First-principles data

With PET-OMat-S (machine-learned potential), we obtain for Au4In3Sn in Pmm2 (-1.5% biaxial strain in the (010) plane) a strain-induced change in total energy of 1.685 meV/atom and a mean in-plane normal stress in the tension-positive convention of -0.882 GPa. With DFT-PBE, we obtain for RhCoAl2 in P4/mmm a DOS near E_F (about ±0.2 eV) of 0.346 states/eV per atom, an average electron speed at the Fermi level of 3.676 10⁵ m/s, a spin polarisation near the Fermi level of 25.23 % and a maximum atom-resolved spin moment of 0.267 μ_B. Calculations on CoNi7Si4 in P-3m1, #164 (under 5 GPa) with DFT-PBE yield a computed band gap of 0.00 eV. Calculations on ordered Hf0.5Ti0.5N in P-6m2, #187 with DFT (LDA) yield a ΔH_f of -2.04 eV atom⁻¹. Calculations on NaFeN in P63mc, #186 (biaxially strained by +0.5% in the (10-10) plane) with DFT-PBE yield a strain-induced change in total energy of 0.302 meV/atom and a mean in-plane normal stress in the tension-positive convention of 0.792 GPa. With SevenNet-l3i5 (machine-learned potential), we obtain for CdZnSnGeO6 in R3 (remark: without LO-TO splitting) a top zone-centre optical mode of 612 cm⁻¹. Calculations on Fe2Co2Pd3Ni in P2/m, #10 (biaxially strained by +1.6% in the (001) plane) with DFT-PBE yield a V/N of 13.3 A^3/atom. With DFT-r2SCAN, we obtain for NbSSe in P-3m1 a DOS near E_F (about ±0.2 eV) of 0.878 states/eV per atom. Calculations on FePt2Ni in P4/mmm, #123 with MS2 yield a magnetization M of 1.25 μB/atom. Measurements on YN (Fm-3m) find a formation enthalpy of -301 kJ/mol, or -1.56 eV/atom (298 K). With DFT-PBE, we obtain for YN in P63/mmc, #194 (initially NiAs-type) a ΔH_f of -1.38 eV atom⁻¹. Calculations on Al7P3As4 in C2, #5 (biaxially strained by -2% in the (001) plane) with SevenNet-l3i5 (machine-learned potential) yield a strain-induced change in total energy of 6.894 meV/atom and a mean in-plane normal stress in the tension-positive convention of -2.524 GPa. Experiment gives CoTi (Pm-3m) a bulk modulus of 154 GPa. With r2SCAN+rVV10, we obtain for B2 CoTi in Pm-3m a bulk modulus B_0 of 165 GPa.